Young's modulus: theory against experiment

### Ti3SnC2 (P63/mmc)
| source | value | notes |
|---|---|---|
| LDA | 313 GPa | calculated |
| experiment | 245 GPa | 312 MAX phase, 298 K, mean over grain orientations, nanoindentation |

### wurtzite CdS (P63mc)
| source | value | notes |
|---|---|---|
| GGA-PBEsol | 47.51 GPa | calculated |
| r²SCAN+D4 | 45.3 GPa | calculated |
| LDA | 49.32 GPa | calculated |
| PBE+D3 | 40.66 GPa | calculated |
| GGA-PBE | 46.65 GPa | calculated |
| experiment | 42 GPa | hexagonal, 293 K, polycrystal average from single-crystal data |
| experiment | 45 GPa | - |
| experiment | 41 GPa | polycrystal, 298 K |

### rock-salt YS (Fm-3m)
| source | value | notes |
|---|---|---|
| GGA-PBE | 113.4 GPa | calculated |
| r²SCAN | 125 GPa | calculated |
| GGA-PBEsol | 124 GPa | calculated |
| HSE | 115.6 GPa | calculated |
| LDA | 133.8 GPa | calculated |
| experiment | 125.5 GPa | single crystal, isotropic average of ultrasonic single-crystal elastic constants |

### KPb2Cl5 (P21/c)
| source | value | notes |
|---|---|---|
| BLYP | 12.2 GPa | calculated |
| r²SCAN | 31 GPa | calculated |
| RPBE | 10.7 GPa | calculated |
| vdW-DF2 | 27.5 GPa | calculated |
| LDA | 35.8 GPa | calculated |
| experiment | 24.9 GPa | single crystal, E2, along axis 2, approximate |
| experiment | 27 GPa | single crystal, E3, along axis 3, approximate |
| experiment | 29.9 GPa | single crystal, E1, along axis 1, approximate |

### 211 MAX phase V2AlC
| source | value | notes |
|---|---|---|
| HSE | 337 GPa | calculated |
| GGA-PBEsol | 338 GPa | calculated |
| r²SCAN | 333 GPa | calculated |
| PBE0 | 356 GPa | calculated |
| GGA-PBE | 317 GPa | calculated |
| experiment | 283 GPa | 211 MAX phase |
| experiment | 235 GPa | - |
| experiment | 277 GPa | polycrystal, ultrasonic speeds of sound |

### ω-Zr (P6/mmm)
| source | value | notes |
|---|---|---|
| r²SCAN | 129 GPa | calculated |
| LDA | 114.7 GPa | calculated |
| GGA-PBEsol | 119 GPa | calculated |
| GGA-PBE | 116.2 GPa | calculated |
| PET-OMat-S (machine-learned potential) | 112.2 GPa | calculated |
| experiment | 118.3 GPa | ultrasonic velocities |

### half-Heusler HfCoSb
| source | value | notes |
|---|---|---|
| HSE | 237 GPa | calculated |
| PBE0 | 240 GPa | calculated |
| GGA-PBEsol | 226 GPa | calculated |
| r²SCAN | 229 GPa | calculated |
| LDA | 237 GPa | calculated |
| experiment | 192 GPa | half-Heusler, polycrystal, PEM |

### rock-salt RbCl (Fm-3m)
| source | value | notes |
|---|---|---|
| PBE0 | 20.5 GPa | calculated |
| LDA | 25.5 GPa | calculated |
| HSE | 20.5 GPa | calculated |
| r²SCAN | 21.5 GPa | calculated |
| GGA-PBE | 19.51 GPa | calculated |
| experiment | 19.73 GPa | NaCl structure, polycrystal, 298 K, Voigt-Reuss-Hill average of single-crystal constants, from single-crystal elastic constants |
| experiment | 19 GPa | polycrystal, 298 K |

### Fe4N (Pm-3m)
| source | value | notes |
|---|---|---|
| GGA-PBEsol | 169.2 GPa | calculated |
| PET-OMat-S (machine-learned potential) | 93.77 GPa | calculated |
| SevenNet-l3i5 (machine-learned potential) | 159.4 GPa | calculated |
| LDA | 318.5 GPa | calculated |
| experiment | 159 GPa | γ' |

### YGG (Y3Ga5O12)
| source | value | notes |
|---|---|---|
| RPBE | 193 GPa | calculated |
| r²SCAN | 230 GPa | calculated |
| vdW-DF-cx | 216 GPa | calculated |
| LDA | 231 GPa | calculated |
| PBE0 | 232 GPa | calculated |
| experiment | 235 GPa | garnet, single crystal, average from measured elastic constants, Brillouin scattering |

### RuB2 (Pmmn)
| source | value | notes |
|---|---|---|
| GGA-PBE | 428 GPa | calculated |
| r²SCAN | 451 GPa | calculated |
| GGA-PBEsol | 442 GPa | calculated |
| MACE-MPA-0 (machine-learned potential) | 434.4 GPa | calculated |
| HSE | 480.3 GPa | calculated |
| experiment | 366 GPa | polycrystal, nanoindentation |

### Nb2AlC MAX phase (P63/mmc)
| source | value | notes |
|---|---|---|
| GGA-PBE | 284 GPa | calculated |
| LDA | 308 GPa | calculated |
| HSE | 304 GPa | calculated |
| r²SCAN | 296 GPa | calculated |
| GGA-PBEsol | 299 GPa | calculated |
| experiment | 294 GPa | polycrystal |
| experiment | 286 GPa | polycrystal, ultrasonic speeds of sound |